First-principles data

ordered NbAs0.5P0.5 (space group No. 7) was studied in DFT-PBE, where its theoretical band gap equals 0.0 eV.

Within DFT-HSE06, CaLa4CdSe8 (space group I-4) is found to have a theoretical band gap of 2.2 eV.

GeSi2N4 (space group No. 160) ((11-20)-plane biaxial strain: +1.2%) was studied in DFT (LDA), where its theoretical band gap equals 2.5 eV.

ordered Ge0.75Si0.25 (space group No. 186) was studied in DFT-HSE06, where its theoretical band gap equals 0.8 eV.

AgAlNF (space group No. 156) was studied in DFT (LDA), where its theoretical band gap equals 0.0 eV.

α-BeO was studied in PBE+D3, where its theoretical band gap equals 7.7 eV. In the lab, BeO (P63mc) shows a band gap of 10.5 eV.

Within GW (G₀W₀@PBE), ordered W0.5Mo0.5S2 (space group No. 187) is found to have a theoretical band gap of 1.3 eV. Measurements on W0.5Mo0.5S2 (alloy, P63/mmc) find a band gap of 1.4 eV (photoluminescence at ambient conditions).

Within rSCAN, TaNiAl2 (space group I-4m2) is found to have a theoretical band gap of 0.0 eV.

Within PBE0@PBE, griceite (LiF) (at p = 5 GPa) is found to have a theoretical band gap of 13.0 eV. In the lab, LiF (Fm-3m) at ambient pressure shows a band gap of 13.7 eV (single crystal, optical absorption).

tetragonal SrHfO3 (space group No. 140) (under uniaxial strain of +2.25% in the [100] direction, other dimensions fixed) was studied in HSE06@PBE, where its theoretical band gap equals 5.7 eV. Experimentally, unstrained SrHfO3 (cubic perovskite, Pm-3m) has a band gap of 6.1 eV.

PdAuGe2 (space group No. 31) was studied in RPBE, where its theoretical band gap equals 0.0 eV.

Within DFT-PBE, an atomically thin sheet of ScBiSe2Te is found to have a theoretical band gap of 0.8 eV.

Within revTPSS, Ba2FeNbO6 (space group No. 123) (P4/mmm-type order, 33% pairs of dissimilar atoms) (remark: not the ground state) is found to have a theoretical band gap of 0.0 eV.

ordered Hf0.5Zr0.5O2 (space group No. 88) (uniaxial [001] strain of +1.5%) was studied in optB88-vdW, where its theoretical band gap equals 4.3 eV.

HgO (space group No. 154) ((0001)-plane biaxial strain: -0.75%) was studied in DFT (LDA), where its theoretical band gap equals 1.1 eV. Measurements on unstrained HgO (Pnma) find a band gap of 1.9 eV (powder).

ordered Zr0.5Ti0.5Ge (space group No. 51) ((001)-plane biaxial strain: -1%) was studied in DFT-PBE, where its theoretical band gap equals 0.0 eV.